| compound | space group | case | functional | remark | result | measured |
|---|---|---|---|---|---|---|
| LiInGaGeSb | R3m, no. 160 | - | r2SCAN+rVV10 | - | ρ_calc 5.32 g/cm3; atomisation energy per atom 3.08 eV/atom; electronic density of states at the Fermi level N(E_F) 0.002 per eV per atom | - |
| LiN2 | R-3m, no. 166 | spin-orbit: if heavy | r2SCAN with the coupling to phonons | - | r2SCAN electronic specific heat coefficient γ, including any spin-orbit correction 3.91 mJ/(mol K²) | - |
| Cs2HgSnSe2S2 | C2/c, no. 15 | - | r²SCAN | - | modulus of rigidity 9 GPa; E 24 GPa | - |
| SbTe3 | R-3m, no. 166 | - | vdW-DF3-opt2 | - | magnetic moment 0.00 μB/atom | - |
| La2NiSe2S2 | I4/mmm, no. 139 | gap: HSE06, wavelength: 248, period: 100, width: 30, height: 150 | Meep, on PBEsol | - | WGP ER (λ = 248 nm) 36.2 dB; wire-grid polarizer transmittance at 248 nm 44 % | - |
| TiMoGeSi3 | P4mm, no. 99 | (1 0 1)-oriented surface | r²SCAN | - | surface energy 1.89 J/m2 | - |
| TlCuO | I41/a | temperature: 900, bands: hse06, carriers: electrons, doping: 19 | derived from AMSET without the carriers' screening of phonons (r2SCAN's bands fitted to HSE06's, with spin-orbit coupling), and from the phonons' Boltzmann equation (r2SCAN+U) | - | n-type zT_max at 900 K with κ_lat extrapolated from 300 K 1.01 | - |
| ordered PtSe0.25S0.75 | P2, no. 3 | - | r²SCAN | - | formation enthalpy -0.46 eV/atom | - |
| CaAl2C2 | Pnma, no. 62 | - | r²SCAN | - | bulk modulus B 136 GPa | - |
| HoScGa | Pnma | (112) surface | r²SCAN | - | work function φ 3.62 eV | - |
| beta-In2Se3 | R-3m, no. 166 | - | r2SCAN+rVV10 | - | theoretical band gap E_g 0.70 eV | band gap 1.31 eV (β) |
| BN | P4_2/mnm, no. 136 | - | a learned potential, quasi-harmonic to first order, on a structure that the potential relaxed and DFT didn't | - | mean linear thermal expansivity at 300 K calculated with a machine-learned force field (MLFF) -0.8 10⁻⁶/K; linear thermal expansivity α averaged over 300–1000 K with a machine-learned force field 0.8 10⁻⁶/K; Grüneisen parameter γ at 300 K (MLIP) -0.30; MLIP-predicted isochoric thermal pressure coefficient at 300 K -0.43 MPa/K; lattice thermal expansion coefficient (1/a)(da/dT) at 300 K with an ML potential -0.4 10⁻⁶/K; linear thermal expansivity parallel to b at T = 300 K (machine-learned force field) -0.4 10⁻⁶/K | BN (P63/mmc): linear thermal expansion coefficient -2.75 10⁻⁶/K (in the basal plane, 300 K, handbook value); BN (phase not stated): linear thermal expansion coefficient 7.5 10⁻⁶/K (ceramic, 293 to 1273 K, hot-pressed, parallel to pressing direction) |
| anatase (TiO2) | - | - | TASK | - | theoretical direct–fundamental bandgap difference (TASK) 0.32 eV | - |
| CsScBr4 | P2_1/c, no. 14 | - | HSE | - | theoretical minimum vertical gap between the valence and conduction bands 4.59 eV; theoretical E_g^SOC 4.50 eV; ρ_calc 3.41 g/cm3; E_hull (compound itself excluded from the hull) 20 meV/atom | - |
| Cu2MgO4 | Fd-3m, no. 227 | - | r²SCAN | - | magnetic moment 0.57 μB/atom | - |
| TiVW2C4 | P-3m1, no. 164 | - | r²SCAN | - | bulk modulus B 336 GPa | - |
| tetragonal WSi2 | - | (1 0 3)-oriented surface | r²SCAN | - | surface energy 2.57 J/m2 | - |
| Be3CoS4 | I-42m | - | r²SCAN | - | magnetic moment 0.00 μB/atom | - |
| Y5Ga2Pb13 | P4/mmm, no. 123 | - | r²SCAN | - | ρ_calc 9.90 g/cm3; E_hull (compound itself excluded from the hull) 43 meV/atom; atomisation energy per atom 3.52 eV/atom; electronic density of states at the Fermi level N(E_F) 0.56 per eV per atom | - |
| Ca4LaN3 | R-3m, no. 166 | spin-orbit: if heavy | r²SCAN | - | e-ph-limited resistivity at 300 K, minimised over current direction 9.68 μΩ cm; maximum-to-minimum directional resistivity ratio 60.65; Ziman resistivity ρ_e-ph at T = 77 K (r²SCAN plus SOC correction, if any) 1.30 μΩ cm; r2SCAN phonon-limited temperature coefficient of resistivity α at 300 K with any correction for spin-orbit coupling 0.405 % per K; r2SCAN Drude scattering time τ of electrons at 300 K, including any SOC correction 56.4 fs; ħω_p (r2SCAN, incl. any SOC correction) 2.46 eV | - |
| HfZrOsPdSb2 | R3m, no. 160 | - | GGA-PBEsol | - | magnetic moment 0.00 μB/atom | - |
| NaNbTe2 | P6_3/mmc, no. 194 | (10-13)-oriented surface | r²SCAN | perhaps lowered by a distortion | surface energy 0.53 J/m2 | - |
| Zr3Nb2WC6 | C2/m, no. 12 | - | r²SCAN | - | formation enthalpy -0.72 eV/atom | - |
| Ta2BN | Cmcm | - | r²SCAN | - | formation enthalpy -1.02 eV/atom | - |